r2SCAN+SOC gives CaGe2S3 (P-3m1) an E_f of -0.88 eV atom⁻¹.

DFT-PBEsol predicts that CoSn8 (P-62m) has an average volume per atom of 24.4 Å³ per atom.

SG4 predicts that Ti3Ge (Pm-3n) (remark: without LO-TO splitting) has a highest optical phonon frequency at Γ of 340 cm^-1.

DFT-PBEsol predicts that In3Ga2P2Sb3 (R3m) has an E_f of -0.07 eV atom⁻¹.

evGW0@r2SCAN predicts that Mg2GaVO6 (R3) (lattice fixed to that of Mg2InVO6) has a calculated direct band gap of 4.536 eV.

DFT-PBEsol gives NaS (Cmce) (strained +1.5% in shear between [100] and [010]) (remark: doubtful: it relaxed to a cell whose proportions differ from the given one's by over 8%) a conduction-band effective mass of 0.56 m_0.

PET-MAD-S 1.6 (machine-learned potential) predicts that Sn2Cd2SeTe3 (I4/mmm) has an average volume per atom of 28.9 Å³ per atom.

PBEsol+SOC predicts that Ti2Cu2Co2ZnAl (P-4m2) (on the lattice of Ti2Ir2Co2ZnAl) has a DOS within ~0.2 eV of E_F of 0.969 states/eV per atom.

DFT-HSE06 predicts that ScTiN2 (P4/mmm) (lattice fixed to that of ScZrN2) has a DOS within ~0.2 eV of E_F of 0.231 states/eV per atom and an average Fermi velocity of 7.964 10⁵ m/s.

DFT-PBEsol gives VNi3Se4 (Imm2) an average volume per atom of 18.4 Å³ per atom.

r2SCAN+SOC gives Rh7Zn (Fm-3m) an E_f of -0.09 eV atom⁻¹.

DFT-r2SCAN gives ilmenite-type MnGeO3 a lattice parameter a of 5.017 Å, a unit cell dimension c of 14.37 Å, a mass density of 5.585 g cm⁻³, a mean nearest-neighbour (NN) spacing of 1.919 Å, a d_min(Mn–first shell) of 2.085 Å and a longest Mn bond length in the first coordination shell of 2.326 Å. When it is measured, a = 5.015, c = 14.324 Å (X-ray diffraction). When MnGeO3 (orthopyroxene, Pbca) is measured, the density is 4.777 g/cm³ (calculated from lattice constants, X-ray diffraction).

DFT-HSE06 gives kesterite Cu2CdGeSe4 a calculated direct band gap of 1.024 eV. Measurements on Cu2CdGeSe4 (tetragonal stannite, I-42m) find a band gap of 1.2 eV (single crystal, 300 K, optical absorption).

DFT-PBEsol predicts that AsNO (Cc) (on the lattice of PNO) has an incompressibility of 70 GPa.

r2SCAN+SOC predicts that Hf2Ge (I4/mcm) (biaxial ε_∥ = +0.8%, (110) plane) has an elastic strain energy of 2.163 meV/atom and a direction-averaged in-plane stress σ_ip (positive for tension) of 2.252 GPa.

DFT-HSE06 predicts that Ca2Ag8BiSb (P-4m2) has a DOS within ~0.4 eV of E_F of 0.312 states/eV per atom.

PBEsol+D3(BJ) predicts that CClSb (I4mm) (at a pressure of 1.5 GPa) has a conduction-band effective mass of 0.67 m_0.

r2SCAN+SOC predicts that FeRhPt (I4mm) (strained +2.4% in shear between [001] and [100]) (remark: not the ground state) has a net magnetization of 1.37 μ_B/atom.

HISS predicts that VNi (P4/mmm) has a Debye temperature from elastic constants of 504.8 K.

DFT-PBEsol gives MgCd3Te4 (P-43m) an average volume per atom of 34.1 Å³ per atom.

DFT-r2SCAN predicts that AgCuInGaSe4 (I-4) has an average volume per atom of 24.7 Å³ per atom.

rev-vdW-DF2 gives MoW3Se7Te (P3m1) an E_f of -0.49 eV atom⁻¹.

DFT-r2SCAN predicts that K2TiBr4I2 (C2/m) (at 6 GPa) has a calculated band gap E_g of 1.30 eV.

DFT (LDA) gives MnFe5Ga4 (P4/mmm) (strained +3.38% in shear between [100] and [001]) a net magnetization of 0.42 μ_B/atom.